vdW-DF-cx run on Rh2VSn (I4/mmm, No. 139) finished: atomic volume = 15 A^3/atom [experiment: volume 15.04 Å³/atom (diffraction)]
LAK run on β-FeSi2 finished: atomic volume = 12 A^3/atom [experiment: volume 12.54 Å³/atom (diffraction)]
DFT (r2SCAN) run on alpha-Cr finished: atomic volume = 13 A^3/atom [experiment: volume 11.99 Å³/atom (diffraction)]
r²SCAN0 run on In4(P2S6)3 (P21/c, No. 14) finished: atomic volume = 23 A^3/atom [experiment: volume 22.39 Å³/atom (diffraction)]
DFT (r2SCAN) run on rock-salt NaF (Fm-3m) finished: atomic volume = 12 A^3/atom [experiment: volume 12.44 Å³/atom (303 K, diffraction)]
r²SCAN0 run on Li2SiO3 (Cmc21, No. 36) finished: atomic volume = 10 A^3/atom [experiment: volume 9.84 Å³/atom (diffraction)]
B3LYP run on chalcopyrite AgAlSe2 (I-42d, No. 122) finished: atomic volume = 26 A^3/atom [experiment: volume 23.83 Å³/atom (diffraction)]
OFR2 run on Ni2ZrAl (Fm-3m, No. 225) finished: atomic volume = 14 A^3/atom
AM05 run on bunsenite (NiO) finished: atomic volume = 9 A^3/atom [experiment: volume 9.12 Å³/atom (diffraction)]
vdW-DF2 run on Cd2SnO4 (Pbam, No. 55) finished: atomic volume = 14 A^3/atom [experiment: volume 12.51 Å³/atom (diffraction)]
DFT-LDA run on rock-salt PrAs finished: atomic volume = 26 A^3/atom [experiment: volume 26.96 Å³/atom (diffraction)]
DFT (PBEsol) run on FeBr2 (P-3m1, No. 164) finished: atomic volume = 24 A^3/atom [experiment: volume 25.63 Å³/atom (293 K, diffraction)]